First-principles data

Calculations on SnO2 in Fddd with optB86b-vdW yield a volume of 23 Å³ per atom. Measurements on SnO2 (P42/mnm) find a volume of 11.92 Å³/atom (diffraction).
With DFT (PBEsol), we obtain for Pb2HfTiO6 in P4mm a hole mass (harmonic mean over directions) of 0.528 m_e.
With DFT (LDA), we obtain for Al2BiLaO6 in I-42m a mean electron effective mass of 0.27 electron masses.
Calculations on EuGe2-type strontium digermanide with DFT (PBEsol) yield a volume of 25 Å³ per atom. In the lab, it shows a volume of 25.11 Å³/atom (diffraction).
Calculations on WNbO5 in Amm2 (+1.2% biaxial strain in the (001) plane) with DFT (PBE) yield a volume of 14 Å³ per atom.
With DFT (PBEsol), we obtain for Al4WTi in Amm2 (-1% uniaxial strain along [001]) a lattice constant a of 4.044 Å, a lattice constant b of 3.827 Å, a lattice constant c of 11.74 Å, a density of 6.209 g/cm³, a mean distance to the nearest neighbour of 2.665 Å and a shortest distance from Ti to its first shell of neighbours of 2.693 Å.
With MACE-MPA-0 (machine-learned potential), we obtain for Al6NiCoRu in P3m1 a shear modulus (Hill average) of 39.26 GPa, a Young's modulus (Hill average) of 105.2 GPa, an elastic constant C11 of 166.4 GPa, an elastic constant C12 of 83.30 GPa, an elastic constant C13 of 78.07 GPa and an elastic constant C33 of 170.7 GPa.
With PBE+D3(BJ), we obtain for cubic lithium bismuthide in Fm-3m (-2.25% uniaxial strain along [111]) (remark: without LO-TO splitting) a highest zone-center phonon frequency of 400 cm⁻¹.
Calculations on PtMn3CaO6 in R-3c with PBE+U yield a formation energy of -1.8 eV per atom.
Calculations on ordered In0.75Ga0.25Se0.75S0.25 in P3m1 with PBEsol+D3 yield a hole mass (harmonic mean over directions) of 0.110 m_e.
With PBE+U, we obtain for MnAsO2F2 in C2/c a largest spin moment on one atom of 3.890 μB.
With PET-OMat-S (machine-learned potential), we obtain for Li2Sb2O3Te3 in R3 (-2% uniaxial strain along [0001]) an energy relative to the unstrained cell of 1.826 meV/atom and a uniaxial stress, positive in tension of -0.996 GPa.
With SevenNet-0 (machine-learned potential), we obtain for Zr3NbO8 in P-4m2 a volume of 12 Å³ per atom.
With PET-MAD-S 1.6+D3(BJ) (machine-learned potential), we obtain for In2BeP2S in P-6m2 a volume of 22 Å³ per atom.
With DFT (LDA), we obtain for a 2D slab of AuHO2 (+1.5% uniaxial strain along a shortest lattice vector, other dimensions held) (remark: doubtful) an ionization potential of 6.2 eV.
Calculations on wurtzite-derived zinc silicon nitride (+1.6% biaxial strain in the (010) plane) with DFT (r2SCAN) yield an energy relative to the unstrained cell of 6.799 meV/atom and a mean in-plane stress, positive in tension of 6.716 GPa.
With DFT (LDA), we obtain for HfMg2GeO6 in R3 (on the lattice of Mg2TiGeO6) a computed smallest direct gap of 4.668 eV.
With DFT (PBEsol), we obtain for Fe7O8 in R-3m (-1.5% uniaxial strain along [0001]) a net magnetic moment of 0.3 μB per atom.
Calculations on W3MoSe8 in P-6m2 (+1% uniaxial strain along [11-20]) with rev-vdW-DF2 yield a volume of 21 Å³ per atom.
Calculations on ordered Si0.0625Ge0.9375 in P3m1 with DFT (LDA) yield a formation energy of 0.0 eV per atom.
Calculations on W2MoO9 in Cmmm with DFT (PBE) (remark: without LO-TO splitting) yield a highest zone-center phonon frequency of 937 cm⁻¹.
Calculations on Sr3AlNbO7 in I4mm with MACE-MPA-0 (machine-learned potential) yield a formation energy of -3.0 eV per atom.
Calculations on SnMoS4 in P-6m2 with DFT (LDA) (remark: doubtful: the cell is unstable against strain in DFT) yield an elastic constant C44 of 5.84 GPa and a Poisson's ratio (Hill average) of 0.315.
Calculations on NiFe3Zr2 in P63/mmc with DFT (PBE) yield a lattice constant a of 4.879 Å and a lattice constant c of 16.49 Å.
With hybrid DFT (HSE06), we obtain for SnHfS4 in P2/m (-1.5% biaxial strain in the (100) plane) a computed band gap of 0.7 eV.
Calculations on fcc rhodium with DFT (PBEsol) yield a volume of 14 Å³ per atom. In experiments on it, the volume is 13.75 Å³/atom (diffraction).
With DFT (PBE), we obtain for A15 vanadium-gallium (+5.4% shear strain between [001] and [110]) a mean distance to the nearest neighbour of 2.464 Å, a shortest distance from V to its first shell of neighbours of 2.394 Å and a longest distance from V to its first shell of neighbours of 3.095 Å.
With PBE+U, we obtain for ReGdSr2O6 in Fm-3m a largest spin moment on one atom of 6.870 μB.
Calculations on ordered Mg0.25Cd0.5Zn0.25O in P3m1 with DFT (PBEsol) yield a volume of 14 Å³ per atom.
With PET-OMAD-S (machine-learned potential), we obtain for IGZO in R3m (-4.5% uniaxial strain along [0001]) an energy relative to the unstrained cell of 12.93 meV/atom and a uniaxial stress, positive in tension of -7.634 GPa.
With PET-MAD-S 1.6 (machine-learned potential), we obtain for ordered Si0.5Ge0.125Sn0.375 in Cm (-1% uniaxial strain along [100]) a volume of 26 Å³ per atom.
Calculations on CaCu5-type LaCo5 in P6/mmm with MACE-MPA-0 (machine-learned potential) yield a volume of 15 Å³ per atom. In the lab, it shows a volume of 14.96 Å³/atom (diffraction).